DFT results

Within Eliashberg theory (on r2SCAN's linear response, with PBEsol's spin-orbit correction), rhombohedral ScTaC [No. 166] (spin-orbit: if heavy) is found to have an isotropic Eliashberg Tc of 0.0 K, an anisotropic Eliashberg Tc (r2SCAN, with any spin-orbit correction) of 0.0 K, a λe-ph of 0.27, an Allen-Dynes logarithmic average frequency ωln (r2SCAN, any SOC correction included) of 26.6 meV, a Sommerfeld constant from r2SCAN with any spin-orbit coupling correction included of 2.82 mJ/(mol K²) and an electron–phonon coupling constant times mean square phonon energy (r2SCAN, including any spin–orbit correction) of 473 meV².

cubic AlTi3N4 [No. 221] was studied in isotropic Eliashberg theory in r2SCAN, where its isotropic Eliashberg Tc equals 9.7 K.

La3RhSe2 [Immm] (spin-orbit: if heavy) was studied in isotropic Eliashberg theory in r2SCAN, where its isotropic Eliashberg Tc equals 0.8 K.

Within isotropic Eliashberg theory in r2SCAN, monoclinic TiNb5C4 [No. 12] is found to have an isotropic Eliashberg Tc of 0.1 K.

Within isotropic Eliashberg theory in r2SCAN, tetragonal V8N [No. 136] is found to have an isotropic Eliashberg Tc of 4.6 K.

Within isotropic Eliashberg theory in PBEsol, tetragonal Hf4GaSi [No. 124] is found to have an isotropic Eliashberg Tc of 0.1 K.

Within isotropic Eliashberg theory in r2SCAN, cubic La3ZrO [No. 221] is found to have an isotropic Eliashberg Tc of 2.8 K.

Within Allen and Dynes's formula (on r2SCAN's linear response, with PBEsol's spin-orbit correction), monoclinic Sr2Ir2In [No. 15] is found to have an isotropic Eliashberg Tc of 0.3 K and a ξ_clean (r²SCAN, incl. spin-orbit coupling correction, if any) of 675 nm.

face-centered cubic Pt was studied in isotropic Eliashberg theory in PBEsol, where its isotropic Eliashberg Tc equals 0.7 K. In experiments on Pt (Fm-3m), the superconducting temperature is 0.0019 K (only powdered Pt superconducts).

Within isotropic Eliashberg theory in r2SCAN, LaPd2Al3 [P6/mmm] is found to have an isotropic Eliashberg Tc of 0.5 K. Experimentally, it has a superconducting temperature of 0.8 K.

Within isotropic Eliashberg theory in r2SCAN, ZrNi5B2 [Immm] is found to have an isotropic Eliashberg Tc of 0.0 K.

Within isotropic Eliashberg theory in r2SCAN, TiCuGa2 [P4/mmm] is found to have an isotropic Eliashberg Tc of 0.0 K.